Computed values

Within LDA, Cu6YGe2 [P4/mmm, #123] is found to have a density of states within about 0.4 eV of the Fermi level of 0.321 states/eV per atom.
Within GGA-PBEsol, zinc-site gold (Au(Zn)) in Ga3Zn2Ca [P6/mmm, #191] (sublattice concentration 1/12) is found to have a density of states within about 0.4 eV of the Fermi level of 0.341 states/eV per atom.
Within r²SCAN, magnesium-site copper (Cu(Mg)) (10-fold site) in PtYMg5 [Cmcm, #63] (sublattice concentration 1/30) is found to have a density of states within about 0.4 eV of the Fermi level of 0.444 states/eV per atom.
A neutral platinum-on-zirconium antisite (Pt(Zr)) in CuPt6Zr [P4/mmm, #123] (32-atom supercell) was studied in GGA-PBEsol, where its density of states within about 0.4 eV of the Fermi level equals 0.878 states/eV per atom.
Sulfur-site phosphorus (P(S)) (site 2 of 3) in Mn2TiS6 [P-3m1, #164] (sublattice concentration 1/24) was studied in rVV10, where its density of states within about 0.4 eV of the Fermi level equals 0.374 states/eV per atom, its spin polarisation near the Fermi level equals -17.59 %, its net spin moment of the cell equals 22.9 μB and its largest spin moment on one atom equals 2.849 μB.
Ta substituting for Hf (site 1 of 3) in Hf3VS8 [P2/m] (1 in 6) was studied in r2SCAN+D3(BJ)-ATM, where its density of states within about 0.4 eV of the Fermi level equals 0.302 states/eV per atom, its spin polarisation near the Fermi level equals 57.24 %, its net spin moment of the cell equals 2.442 μB and its largest spin moment on one atom equals 1.325 μB.
Copper-site magnesium (Mg(Cu)) (site 2 of 2) in CuAgCo3 [Pm, #6] (sublattice concentration 1/8) was studied in GGA-PBEsol, where its density of states within about 0.4 eV of the Fermi level equals 1.072 states/eV per atom, its spin polarisation near the Fermi level equals -69.31 %, its net spin moment of the cell equals 39.23 μB and its largest spin moment on one atom equals 1.746 μB.
Within HSE, platinum-site gold (Au(Pt)) in Ga3PtSr [I4mm, #107] (sublattice concentration 1/5) is found to have a density of states within about 0.4 eV of the Fermi level of 0.359 states/eV per atom.
Pt3Hf2Mg2 [R-3m, #166] was studied in optB88-vdW, where its density of states within about 0.4 eV of the Fermi level equals 0.450 states/eV per atom.
Within HSE, palladium-site nickel (Ni(Pd)) in PdYAs2 [C2/m, #12] (sublattice concentration 1/8) (remark: doubtful: the cells may differ in a second way, such as a distortion that only some of them made, so their differences needn't come from the stated change) is found to have a density of states within about 0.4 eV of the Fermi level of 0.407 states/eV per atom.
Within GGA-PBEsol, a neutral carbon vacancy defect (Vac(C)) in CrTi4CN4 [R-3m, #166] (40-atom supercell) is found to have a density of states within about 0.4 eV of the Fermi level of 0.407 states/eV per atom, a spin polarisation near the Fermi level of 1.26 %, a net spin moment of the cell of 8.088 μB and a largest spin moment on one atom of 1.943 μB.
L10 CoPt [P4/mmm] was studied in LDA, where its density of states within about 0.4 eV of the Fermi level equals 1.261 states/eV per atom, its spin polarisation near the Fermi level equals -53.29 % and its largest spin moment on one atom equals 1.811 μB. In experiments on it, the ordered moment is 1.7 μB (for Co, on a powder).
Within rev-vdW-DF2, a neutral copper vacancy defect (Vac(Cu)) (site 2 of 5) in Sn8Cu7Au [P2/m, #10] (32-atom supercell) is found to have a density of states within about 0.4 eV of the Fermi level of 0.344 states/eV per atom.
Within GGA-PBEsol, iridium-site platinum (Pt(Ir)) (4-fold site) in Ir4La3P4 [Immm, #71] (sublattice concentration 1/12) is found to have a density of states within about 0.4 eV of the Fermi level of 0.427 states/eV per atom.
Within optB88-vdW, a neutral hafnium-on-titanium antisite (Hf(Ti)) (next to 4 C and 2 N) in HfTiCN [Pmm2, #25] (32-atom supercell) is found to have a density of states within about 0.4 eV of the Fermi level of 0.281 states/eV per atom.
Sn2Cu2Pd [P-6m2, #187] was studied in HISS, where its density of states within about 0.4 eV of the Fermi level equals 0.225 states/eV per atom.
Zn2Ni4TiHf5 [I4/mmm, #139] was studied in r²SCAN, where its density of states within about 0.4 eV of the Fermi level equals 0.977 states/eV per atom.
A neutral Se vacancy (site 4 of 5) in Ti3Se5 [P-1] (32-atom cell) was studied in r2SCAN-L, where its density of states within about 0.4 eV of the Fermi level equals 0.772 states/eV per atom.
Within TASK, the neutral yttrium self-interstitial (Y(i)) in Y6SbTe3S2 [C2/m, #12] (36-atom supercell) is found to have a density of states within about 0.4 eV of the Fermi level of 0.383 states/eV per atom.
Within GGA-PBEsol, Sr2Pt4GeSb3 [P-4m2] is found to have a density of states within about 0.4 eV of the Fermi level of 0.480 states/eV per atom.
Within PBEsol+D3(BJ), magnesium-site silver (Ag(Mg)) in Al3Mg2B10 [P6/mmm, #191] (25% Ag doping) is found to have a density of states within about 0.4 eV of the Fermi level of 0.120 states/eV per atom.
Within HISS, In3ZnPt4Mg4 [P-43m, #215] is found to have a density of states within about 0.4 eV of the Fermi level of 0.357 states/eV per atom.
Within SCAN+rVV10, aluminum-site thallium (Tl(Al)) in AlNi3Ca2Si4 [P-4m2, #115] (sublattice concentration 1/4) is found to have a density of states within about 0.4 eV of the Fermi level of 0.384 states/eV per atom.
Gallium-site cadmium (Cd(Ga)) in GaAg3Ca3 [P-1, #2] (sublattice concentration 1/4) was studied in LDA, where its density of states within about 0.4 eV of the Fermi level equals 0.571 states/eV per atom.
Within GGA-PBEsol, Cd substituting for Al in A15 Nb3Al [Pm-3n] (12.5% Cd) is found to have a density of states within about 0.4 eV of the Fermi level of 1.234 states/eV per atom.
Within r2SCAN+rVV10, indium-site magnesium (Mg(In)) in Sn2InAu4 [Pbam, #55] (sublattice concentration 1/4) (remark: doubtful) is found to have a density of states within about 0.4 eV of the Fermi level of 0.285 states/eV per atom.
Within AM05, RuIr2NiAl4 [P4mm] is found to have a density of states within about 0.4 eV of the Fermi level of 0.275 states/eV per atom.
Within BEEF-vdW, Cu4Pd8ScY3 [Immm, #71] is found to have a density of states within about 0.4 eV of the Fermi level of 0.318 states/eV per atom.
A neutral Ca vacancy (next to 4 Ba, 6 Ca and 2 Sr) in Ba3Sr3Ca8 [P-1] (28-atom cell) was studied in HSE, where its density of states within about 0.4 eV of the Fermi level equals 1.068 states/eV per atom.
Palladium-site bismuth (Bi(Pd)) in InPd3 [Pm-3m, #221] (sublattice concentration 1/24) was studied in r2SCAN+SOC, where its density of states within about 0.4 eV of the Fermi level equals 0.440 states/eV per atom.
Within HSE, tungsten-site hafnium (Hf(W)) in WTa2N3 [P3, #143] (sublattice concentration 1/6) is found to have a density of states within about 0.4 eV of the Fermi level of 0.255 states/eV per atom.
Within GGA-PBEsol, Cr3Si-type RhNb3 is found to have a density of states within about 0.4 eV of the Fermi level of 0.911 states/eV per atom, a shear modulus (Hill average) of 92.76 GPa, a Young's modulus (Hill average) of 244.0 GPa, an elastic constant C11 of 412.4 GPa, an elastic constant C12 of 123.9 GPa and an elastic constant C44 of 68.49 GPa.